{"compound": "NbTaCSi", "space_group": "Pmm2", "method": "MACE-MPA-0 (machine-learned potential)", "shear modulus (Hill average) [GPa]": 47.64, "Young's modulus (Hill average) [GPa]": 129.6, "Poisson's ratio (Hill average)": 0.360, "longitudinal speed of sound in a polycrystal [km/s]": 4.934, "transverse speed of sound in a polycrystal [km/s]": 2.305, "elastic Debye temperature [K]": 316.6}
{"compound": "Co3Bi2Te2", "space_group": "C2/m", "method": "MACE-MPA-0 (machine-learned potential)", "shear modulus (Hill average) [GPa]": 14.79, "Young's modulus (Hill average) [GPa]": 38.42, "Poisson's ratio (Hill average)": 0.299, "longitudinal speed of sound in a polycrystal [km/s]": 2.419, "transverse speed of sound in a polycrystal [km/s]": 1.296, "elastic Debye temperature [K]": 151.8}
{"compound": "YLuSc2O6", "space_group": "P-6m2", "method": "SevenNet-0 (machine-learned potential)", "shear modulus (Hill average) [GPa]": 66.82, "Young's modulus (Hill average) [GPa]": 175.2, "elastic constant C11 [GPa]": 254.6, "elastic constant C12 [GPa]": 134.6, "elastic constant C13 [GPa]": 104.6, "elastic constant C33 [GPa]": 208.7}
{"compound": "cubic perovskite ScLaO3", "method": "r2SCAN", "shear modulus (Hill average) [GPa]": 97.07, "Young's modulus (Hill average) [GPa]": 245.0, "elastic constant C11 [GPa]": 349.5, "elastic constant C12 [GPa]": 82.70, "elastic constant C44 [GPa]": 78.31}
{"compound": "Sc2AlN3", "space_group": "P-3m1", "method": "SevenNet-l3i5 (machine-learned potential)", "shear modulus (Hill average) [GPa]": 104.3, "Young's modulus (Hill average) [GPa]": 267.4, "elastic constant C11 [GPa]": 369.9, "elastic constant C12 [GPa]": 144.2, "elastic constant C13 [GPa]": 92.89, "elastic constant C33 [GPa]": 436.8}
{"compound": "Ru4GeSi3", "space_group": "P21", "method": "SevenNet-l3i5 (machine-learned potential)", "shear modulus (Hill average) [GPa]": 56.19, "Young's modulus (Hill average) [GPa]": 149.3}
{"compound": "Ga5AlP4As2", "space_group": "Cm", "method": "GFN1-xTB (tight binding)", "shear modulus (Hill average) [GPa]": 32.77, "Young's modulus (Hill average) [GPa]": 84.26, "Poisson's ratio (Hill average)": 0.285, "Vickers hardness (empirical estimate) [GPa]": 4.949, "longitudinal speed of sound in a polycrystal [km/s]": 5.247, "transverse speed of sound in a polycrystal [km/s]": 2.875}
{"compound": "LiCNS", "space_group": "P63mc", "method": "PET-MAD-S 1.6 (machine-learned potential)", "shear modulus (Hill average) [GPa]": 5.40, "Young's modulus (Hill average) [GPa]": 14.66, "elastic constant C11 [GPa]": 17.94, "elastic constant C12 [GPa]": 10.62, "elastic constant C13 [GPa]": 12.31, "elastic constant C33 [GPa]": 72.60}
{"compound": "BaSrSbCl", "space_group": "P4/mmm", "method": "r2SCAN", "shear modulus (Hill average) [GPa]": 19.00, "Young's modulus (Hill average) [GPa]": 47.30, "elastic constant C11 [GPa]": 56.83, "elastic constant C12 [GPa]": 26.15, "elastic constant C13 [GPa]": 6.19, "elastic constant C33 [GPa]": 88.07}
{"compound": "alpha-quartz SiO2", "space_group": "P3221", "measured": "shear modulus 44.3 GPa (295 K, Voigt-Reuss-Hill average of measured elastic constants), Young's modulus 76 GPa (quartz, single crystal, whisker, along whisker axis), C11 86.7 GPa (quartz, single crystal, 293 K), C12 7.04 GPa (quartz, trigonal, single crystal, 298 K), C13 12 GPa (α-quartz, single crystal, 293 K, ultrasonic)", "method": "PBE+D3(BJ)", "shear modulus (Hill average) [GPa]": 43.87, "Young's modulus (Hill average) [GPa]": 101.8, "elastic constant C11 [GPa]": 90.65, "elastic constant C12 [GPa]": 22.30, "elastic constant C13 [GPa]": 26.00}
{"compound": "zinc blende AlP", "system": "in the unit cell of GaP", "method": "SevenNet-0 (machine-learned potential)", "shear modulus (Hill average) [GPa]": 30.99, "Young's modulus (Hill average) [GPa]": 82.95, "elastic constant C11 [GPa]": 114.0, "elastic constant C12 [GPa]": 71.11, "elastic constant C44 [GPa]": 39.65, "Poisson's ratio (Hill average)": 0.338}
{"compound": "ordered RbTa0.5Nb0.5O3", "space_group": "Pmm2", "method": "SevenNet-l3i5 (machine-learned potential)", "shear modulus (Hill average) [GPa]": 30.82, "Young's modulus (Hill average) [GPa]": 79.43, "Poisson's ratio (Hill average)": 0.288, "longitudinal speed of sound in a polycrystal [km/s]": 4.475, "transverse speed of sound in a polycrystal [km/s]": 2.440, "elastic Debye temperature [K]": 313.0}
{"compound": "Al2SeS", "space_group": "Pmn21", "method": "SevenNet-0 (machine-learned potential)", "remark": "doubtful: it relaxed to a cell whose proportions differ from the given one's by over 8%", "shear modulus (Hill average) [GPa]": 11.26, "Young's modulus (Hill average) [GPa]": 28.09, "Poisson's ratio (Hill average)": 0.247, "longitudinal speed of sound in a polycrystal [km/s]": 3.502, "transverse speed of sound in a polycrystal [km/s]": 2.030, "elastic Debye temperature [K]": 229.2}
{"compound": "TiTaO4", "space_group": "Pmn21", "method": "PET-OMat-S (machine-learned potential)", "shear modulus (Hill average) [GPa]": 83.67, "Young's modulus (Hill average) [GPa]": 217.8, "Poisson's ratio (Hill average)": 0.301, "longitudinal speed of sound in a polycrystal [km/s]": 6.458, "transverse speed of sound in a polycrystal [km/s]": 3.443, "elastic Debye temperature [K]": 507.6}
{"compound": "ordered AlTe0.5Se0.5", "space_group": "R3m", "method": "PET-OMat-S+D3(BJ) (machine-learned potential)", "shear modulus (Hill average) [GPa]": 13.40, "Young's modulus (Hill average) [GPa]": 34.58, "elastic constant C11 [GPa]": 76.03, "elastic constant C12 [GPa]": 25.10, "elastic constant C13 [GPa]": 10.30, "elastic constant C33 [GPa]": 31.79}
{"compound": "MnCoPtNi", "space_group": "Pmmm", "method": "MACE-MPA-0 (machine-learned potential)", "shear modulus (Hill average) [GPa]": 105.4, "Young's modulus (Hill average) [GPa]": 268.6, "Poisson's ratio (Hill average)": 0.274, "longitudinal speed of sound in a polycrystal [km/s]": 5.340, "transverse speed of sound in a polycrystal [km/s]": 2.980, "elastic Debye temperature [K]": 421.7}